DFT results

compound	space group	case	lab value	functional	result
MgF2	Pbcn	-	MgF2 (P42/mnm): band gap = 12.2 eV	GW (G0W0 from r2SCAN)	theoretical minimum direct energy gap 12.14 eV
Pb2SSe	C2/m	-2% biaxial strain in the (001) plane	unstrained PbS0.5Se0.5 (alloy, Fm-3m): band gap = 0.33 eV (300 K)	HSE12s	theoretical minimum direct energy gap 0.577 eV; E_strain 7.765 meV/atom; average in-plane stress (tensile positive) -2.282 GPa
MgZn2Se3	I-4m2	biaxial ε∥ = -3%, (001) plane	-	RS-DDH	theoretical minimum direct energy gap 2.860 eV
Ba2ScAsO6	Fm-3m	-	-	hybrid DFT (HSE06)	theoretical minimum direct energy gap 4.686 eV
ordered Cd0.25Zn0.75O	R-3m	cell parameters taken from MgZn3O4	Cd0.25Zn0.75O (alloy, P63mc): band gap = 2.46 eV (film, near-band-edge luminescence)	LMBJ	theoretical minimum direct energy gap 2.490 eV
Ruddlesden-Popper Ba2ZrO4	-	-	-	DFT-LDA	theoretical minimum direct energy gap 3.133 eV
Sr3PtO4	I4/mmm	-	-	RS-DDH	theoretical minimum direct energy gap 4.262 eV
ordered Mg0.75Hg0.25S	P-43m	at 1 GPa	-	r2SCAN+D4	theoretical minimum direct energy gap 2.477 eV
Ga3Al2P3Sb2	Imm2	-	-	PBE0	theoretical minimum direct energy gap 1.787 eV
SrCu2SiS4	I-42m	-	SrCu2SiS4 (P31): smallest direct gap = 3.4 eV (powder, diffuse reflectance)	hybrid DFT (HSE06)	theoretical minimum direct energy gap 2.614 eV; harmonic average of the effective mass of holes over crystal directions 0.697 m_0; polycrystalline shear modulus in the Voigt-Reuss-Hill approximation 22.01 GPa; Young's modulus (Voigt–Reuss–Hill average) 58.73 GPa; elastic stiffness c11 103.8 GPa; elastic stiffness c12 65.90 GPa
NbTe2Br2	P-1	ε_biax = +4.5% in the (001) plane, all other strains zero	-	M06-HF	theoretical minimum direct energy gap 6.124 eV
KCaI2Br	P1	ε_biax = +3% in the (001) plane, all other strains zero	-	GW (G0W0 from r2SCAN)	theoretical minimum direct energy gap 6.314 eV